Crystal  Space group  System  Theory  Remark  Result  expt.
HgZrS2  P63/mmc  no spin  r²SCAN  -  mass density 5.69 g/cm3; cohesive energy per atom 4.33 eV per atom  -
Nb6Fe16Sn4Si3  I4/mmm  -  a learned potential, on a structure that the potential relaxed and DFT didn't  -  volume after relaxation with a machine-learning interatomic potential instead of DFT 13.98 Å³ per atom; E_f (MLIP energy and geometry, not DFT-relaxed) -0.029 eV per atom; MLIP energy above competing phases (MLIP-relaxed structure, no DFT relaxation) 202 meV per atom  -
Th2Co9Ni8  R-3m  transition: Curie  r2SCAN linear response, Monte Carlo  -  Curie temperature from linear response 1390 K  -
Hf5Sn2Te4S8  C2/m  -  HSE  -  calculated minimum vertical gap between the valence and conduction bands 0.53 eV  -
KNaMgTe2  C2/m  -  GGA-PBE  -  magnetic moment 0.00 μ_B/atom  -
LiBaAsP6  P21/m  -  HISS  -  calculated electronic band gap at the HISS level 2.43 eV; calculated smallest vertical gap relative to the band gap E_g, both from HISS 0.04 eV  -
LuThPt2  P-1  -  r²SCAN  -  mass density 14.57 g/cm3; cohesive energy per atom 6.76 eV per atom; N(E_F) 0.666 per eV per atom  -
CsVF4  Pmmn  -  r2SCAN+U  -  mass density 4.36 g/cm3; energy relative to competing phases -18 meV per atom  -
Cs3Lu2Cl9  P-3m1  -  GGA-PBE  -  cell volume per atom 34.0 Å³ per atom  -
SrBe3O4  P-62c  -  HSE  -  calculated electronic band gap 5.72 eV  -
YTi6Cl16  P-3m1  u: 4.2, double counting: following, kelvin: 600  PBEsol+DMFT at 600 K with U = 4.2 eV  -  minimum of the magnetic-ion character at the VBM and at the CBM (DMFT, 0 if gapless or if the gap is set by a wide band) 0.0 %  -
Li2TiSnO5  P4/nmm  -  HSE  -  calculated minimum vertical gap between the valence and conduction bands 5.07 eV; mass density 4.04 g/cm3; energy relative to competing phases 127 meV per atom  -
rubidium lead fluoride (RbPbF3)  R3c  -  HSE06+D3  -  calculated electronic band gap 5.13 eV  -
RhPtAg2Cd4  P4/mmm  -  r2SCAN+rVV10  -  shear modulus μ 31 GPa; E 86 GPa  -
NiCu6Sn2  P3m1  (0001) surface, no spin  r²SCAN  -  surface energy 1.28 J/m^2  -
FeGa2O4  Imma  -  r2SCAN+rVV10  -  shear modulus μ 73 GPa; E 195 GPa  -
Co3NbN4  P-43m  -  r²SCAN  -  mass density 6.06 g/cm3; energy relative to competing phases 133 meV per atom; cohesive energy per atom 5.20 eV per atom; N(E_F) 0.19 per eV per atom  -
Hg11Te9  P3m1  -  r²SCAN  -  cell volume per atom 35.1 Å³ per atom  -
MnWO4  I41md  -  GGA-PBEsol  -  max. atomic moment 3.55 μ_B; spontaneous magnetization 0.00 T; ferromagnetic stabilization energy relative to the lowest competing magnetic order -95 meV per magnetic atom  MnWO4 (wolframite, monoclinic P2/c): ordered moment 4.5 μB (for Mn, 9 K, neutron diffraction)
SrCr3O4  Pm-3n  -  r²SCAN  -  ΔH_f -2.19 eV per atom  -
TaNb3B4  Pmm2  -  r²SCAN  -  mass density 9.18 g/cm3; energy relative to competing phases -1 meV per atom; cohesive energy per atom 7.36 eV per atom; N(E_F) 0.22 per eV per atom  -
Li2Au2P2S6  C2/m  -  HSE  -  calculated minimum vertical gap between the valence and conduction bands 3.28 eV  -
CsMnBrCl3  Cmcm  -  r2SCAN+U+rVV10  the magnetic order is undecided  max. atomic moment 3.87 μ_B; spontaneous magnetization 0.26 T; magnitude of the spin polarization at the Fermi level 100 %; ferromagnetic stabilization energy relative to the lowest competing magnetic order 3 meV per magnetic atom  -
K2SrP4O12  I-4  -  r²SCAN  -  ΔH_f -2.60 eV per atom  -